{"compound": "LiRu6P4", "space_group": "P-6m2", "method": "PBE", "atomic volume [Å³ per atom]": 13.6}
{"compound": "NaTiSi2O6", "space_group": "C2/c", "system": "-0.75% [100] uniaxial strain", "method": "PBE", "atomic volume [Å³ per atom]": 11.1, "observed": "unstrained NaTiSi2O6 (C2/c): volume 10.95 Å³/atom (298 K, diffraction)"}
{"compound": "ordered Ga0.5Al0.5As", "space_group": "P3m1", "method": "GFN1-xTB (tight binding)", "atomic volume [Å³ per atom]": 22.8}
{"compound": "RbLaAu4O8", "space_group": "I-4", "system": "(001) biaxial strain, ε = -1.2%", "method": "PBEsol", "atomic volume [Å³ per atom]": 14.1}
{"compound": "Pb3SeTe2", "space_group": "P-6m2", "method": "PBEsol", "atomic volume [Å³ per atom]": 32.0}
{"compound": "ordered In0.5Sc0.5N", "space_group": "P3m1", "method": "SevenNet-0 (machine-learned potential)", "atomic volume [Å³ per atom]": 15.3}
{"compound": "Eu2CoSi2O7", "space_group": "P-421m", "method": "PBE+U", "atomic volume [Å³ per atom]": 14.3}
{"compound": "Al5InN6", "space_group": "P4/mmm", "method": "LDA", "atomic volume [Å³ per atom]": 9.0}
{"compound": "TaIrO4", "space_group": "P21/c", "system": "at 20 GPa", "method": "PBEsol", "atomic volume [Å³ per atom]": 9.6}
{"compound": "Ga2O3", "space_group": "Pbcn", "method": "PBEsol", "atomic volume [Å³ per atom]": 9.5, "observed": "Ga2O3 (C2/m): volume 10.44 Å³/atom (273 K, diffraction)"}
{"compound": "ordered Mg0.2Zn0.8O", "space_group": "R3m", "method": "PBE", "atomic volume [Å³ per atom]": 12.3}
{"compound": "FePt2Ni", "space_group": "P4/mmm", "system": "under 1.5 GPa", "method": "EAM (force field)", "atomic volume [Å³ per atom]": 12.6}
{"compound": "NaGaBr4", "space_group": "Cmcm", "method": "LDA", "atomic volume [Å³ per atom]": 30.6}
{"compound": "HfWO5", "space_group": "Cc", "method": "vdW-DF", "atomic volume [Å³ per atom]": 13.0}
{"compound": "CaIn", "space_group": "Pm-3m", "method": "PET-MAD-S 1.6 (machine-learned potential)", "atomic volume [Å³ per atom]": 28.2}
{"compound": "body-centered cubic Rb", "method": "PET-MAD-S 1.6 (machine-learned potential)", "atomic volume [Å³ per atom]": 93.7, "observed": "volume 88.56 Å³/atom (90 K, diffraction)"}